Computed values

Sc3Hf2N4 in R-3m, -0.5% uniaxial strain along [0001] / r2SCAN+D3(BJ)-ATM / electronic DOS in a window of about ±0.2 eV centered on the Fermi energy: 0.315 states/eV per atom / E_strain: 0.296 meV per atom / uniaxial stress (tension positive): -1.561 GPa
Ru2CoPt4Cu in P4/mmm / DFT-LDA / electronic DOS in a window of about ±0.2 eV centered on the Fermi energy: 1.338 states/eV per atom / spin polarization ratio near the Fermi energy: -8.82 % / largest atomic spin magnetic moment: 1.621 μB
cubic Ni2CoSi in F-43m / optB88-vdW / electronic DOS in a window of about ±0.2 eV centered on the Fermi energy: 1.042 states/eV per atom / mean Fermi velocity ⟨v_F⟩: 1.950 10⁵ m/s
hexagonal NbS in P-6m2, ε_biax = +2.25% in the (0001) plane, all other strains zero / rSCAN / electronic DOS in a window of about ±0.2 eV centered on the Fermi energy: 0.661 states/eV per atom / mean Fermi velocity ⟨v_F⟩: 5.316 10⁵ m/s
YP in Fm-3m / DFT (PBEsol) / electronic DOS in a window of about ±0.2 eV centered on the Fermi energy: 0.115 states/eV per atom
monoclinic Fe7Ga3 in C2/m / DFT (PBEsol) / electronic DOS in a window of about ±0.2 eV centered on the Fermi energy: 0.628 states/eV per atom / spin polarization ratio near the Fermi energy: -39.10 % / Voigt–Reuss–Hill shear modulus: 64.82 GPa / Hill-averaged Young's modulus: 173.9 GPa / largest atomic spin magnetic moment: 2.323 μB / Poisson's ratio (Hill): 0.341
Fe2In3 in P-3m1, -1% biaxial strain in the (0001) plane / hybrid DFT (HSE06) / electronic DOS in a window of about ±0.2 eV centered on the Fermi energy: 0.250 states/eV per atom / spin polarization ratio near the Fermi energy: -10.67 % / largest atomic spin magnetic moment: 2.889 μB / E_strain: 2.201 meV per atom / ⟨σ_∥⟩ (tension positive): -1.778 GPa
tetragonal CaLaSe2 in P4/mmm, (001) plane strained biaxially by +1.5% / DFT (PBEsol) / electronic DOS in a window of about ±0.2 eV centered on the Fermi energy: 0.360 states/eV per atom / mean Fermi velocity ⟨v_F⟩: 6.774 10⁵ m/s / E_strain: 5.788 meV per atom / ⟨σ_∥⟩ (tension positive): 2.382 GPa
B20 PtAl in P213 / DFT (r2SCAN) / electronic DOS in a window of about ±0.2 eV centered on the Fermi energy: 0.192 states/eV per atom
Zr4SnC2Se in P-6m2, -2.25% biaxial strain in the (0001) plane / hybrid DFT (HSE06) / electronic DOS in a window of about ±0.2 eV centered on the Fermi energy: 0.286 states/eV per atom / E_strain: 16.14 meV per atom / ⟨σ_∥⟩ (tension positive): -6.714 GPa
tetragonal Hf5Mn4Cu in P4/mmm, -1.2% [110] uniaxial strain / DFT (PBEsol) / electronic DOS in a window of about ±0.2 eV centered on the Fermi energy: 1.062 states/eV per atom / spin polarization ratio near the Fermi energy: -34.70 % / largest atomic spin magnetic moment: 0.894 μB / E_strain: 0.894 meV per atom / uniaxial stress (tension positive): -1.585 GPa
HfSnSe2Te2 in Cm, on the lattice of HfTiSe2Te2 / r2SCAN+rVV10 / electronic DOS in a window of about ±0.2 eV centered on the Fermi energy: 0.208 states/eV per atom
rhombohedral CrMnF6 in R-3 / DFT (r2SCAN) / electronic DOS in a window of about ±0.2 eV centered on the Fermi energy: 0.509 states/eV per atom / spin polarization ratio near the Fermi energy: 100 % / largest atomic spin magnetic moment: 3.486 μB
alpha-WP2, +3.38% shear deformation between [010] and [100] / DFT (PBEsol) / electronic DOS in a window of about ±0.2 eV centered on the Fermi energy: 0.273 states/eV per atom / E_strain: 6.170 meV per atom / shear stress σ_s: 4.054 GPa
Ti3AlC in Pm-3m / DFT (r2SCAN) / electronic DOS in a window of about ±0.2 eV centered on the Fermi energy: 0.570 states/eV per atom
rhombohedral In3Te2 in R-3m, at 1 GPa / TASK / electronic DOS in a window of about ±0.2 eV centered on the Fermi energy: 0.279 states/eV per atom
MnP-type WP in Pnma / DFT (r2SCAN) / electronic DOS in a window of about ±0.2 eV centered on the Fermi energy: 0.363 states/eV per atom / Voigt–Reuss–Hill shear modulus: 130.6 GPa / Hill-averaged Young's modulus: 329.4 GPa / Poisson's ratio (Hill): 0.261 / longitudinal wave velocity of the polycrystalline aggregate: 5.739 km s⁻¹ / speed of sound (shear waves, polycrystal): 3.264 km s⁻¹
monoclinic ZrSnPtTe6 in Cm, at the lattice parameters of TiSnPtTe6 / DFT (PBEsol) / electronic DOS in a window of about ±0.2 eV centered on the Fermi energy: 0.371 states/eV per atom
orthorhombic NbIr2Co in Ama2 / rMS-RPBEl / electronic DOS in a window of about ±0.2 eV centered on the Fermi energy: 0.539 states/eV per atom
monoclinic Ni4CuSn in C2/m / DFT (r2SCAN) / electronic DOS in a window of about ±0.2 eV centered on the Fermi energy: 0.771 states/eV per atom
trigonal Mo2Si in P-31m / vdW-DF3-opt1 / electronic DOS in a window of about ±0.2 eV centered on the Fermi energy: 0.456 states/eV per atom
Zn4As in Pm-3m / vdW-DF-cx / electronic DOS in a window of about ±0.2 eV centered on the Fermi energy: 0.363 states/eV per atom
cubic Nb6InSn in Pm-3 / HSEsol / electronic DOS in a window of about ±0.2 eV centered on the Fermi energy: 1.033 states/eV per atom
tetragonal CuTa2Sb3 in P-4m2 / DFT (r2SCAN) / electronic DOS in a window of about ±0.2 eV centered on the Fermi energy: 0.525 states/eV per atom / Voigt–Reuss–Hill shear modulus: 79.62 GPa / Hill-averaged Young's modulus: 199.9 GPa / elastic tensor component C11: 201.4 GPa / elastic tensor component C12: 101.8 GPa / elastic tensor component C13: 92.04 GPa
AlB2-type CrB2 in P6/mmm, (0001) plane strained biaxially by +1% / HSEsol / electronic DOS in a window of about ±0.2 eV centered on the Fermi energy: 0.174 states/eV per atom / spin polarization ratio near the Fermi energy: 13.39 % / largest atomic spin magnetic moment: 2.374 μB; vs observed: unstrained CrB2 (hexagonal C32 (AlB2-type), P6/mmm): ordered moment 0.5 μB (single crystal, for Cr, neutron scattering)
hexagonal Fe3In in P6_3/mmc, parallel (FM) spin order / DFT-LDA / electronic DOS in a window of about ±0.2 eV centered on the Fermi energy: 0.746 states/eV per atom / spin polarization ratio near the Fermi energy: -3.40 % / largest atomic spin magnetic moment: 2.179 μB
tetragonal TaCo4Al5 in P4/mmm, (001) plane strained biaxially by +1% / DFT (r2SCAN) / electronic DOS in a window of about ±0.2 eV centered on the Fermi energy: 0.443 states/eV per atom / E_strain: 2.700 meV per atom / ⟨σ_∥⟩ (tension positive): 3.318 GPa
La4AgAuGe4 in Cm / DFT (PBEsol) / electronic DOS in a window of about ±0.2 eV centered on the Fermi energy: 0.713 states/eV per atom
CsCl-type RuAl, +3% shear deformation between [001] and [110] / DFT (r2SCAN) / electronic DOS in a window of about ±0.2 eV centered on the Fermi energy: 0.747 states/eV per atom / mean Fermi velocity ⟨v_F⟩: 5.840 10⁵ m/s / E_strain: 5.130 meV per atom / shear stress σ_s: 4.155 GPa
tetragonal Hf8Zn in I4/mmm, at 3 GPa / GAM / electronic DOS in a window of about ±0.2 eV centered on the Fermi energy: 0.934 states/eV per atom
tetragonal ScRu2P2 in I4/mmm / DFT (r2SCAN) / electronic DOS in a window of about ±0.2 eV centered on the Fermi energy: 0.373 states/eV per atom
Ta3Re4Si in Pmmm, on the lattice of V3Re4Si / DFT-LDA / electronic DOS in a window of about ±0.2 eV centered on the Fermi energy: 0.462 states/eV per atom